S1 Sn3 Te2 (Cm) | HISS | computed band gap: 0.60 eV
Li6 O6 U1 (R-3m), ε_[1-100] = +2%, uniaxial | hybrid DFT (HSE06) | computed band gap: 4.03 eV
Cu2 Ge3 Sn1 Sr2 (Amm2) | hybrid DFT (HSE06) | computed band gap: 0.00 eV
Rh3Ru5 (P2/m), at 4 GPa | DFT (PBEsol) | computed band gap: 0.00 eV
C$_{10}$H$_6$Te$_2$ (P-1) | M06-HF | computed band gap: 7.97 eV
Ca1 O3 Sn1 (R-3), +2.25% shear deformation between [1-100] and [11-20] | M08-SO | computed band gap: 7.40 eV; vs observed: unstrained Ca1 O3 Sn1 (R-3): band gap 4.4 eV (powder, optical absorption)
Co1 Cu4 Ru3 (Amm2), lattice parameters set to Ru$_3$Rh$_4$Co values | DFT (PBEsol) | computed band gap: 0.00 eV
Pd1 Sn4 (Ccce), ε_[100] = +3%, uniaxial | AM05 | computed band gap: 0.00 eV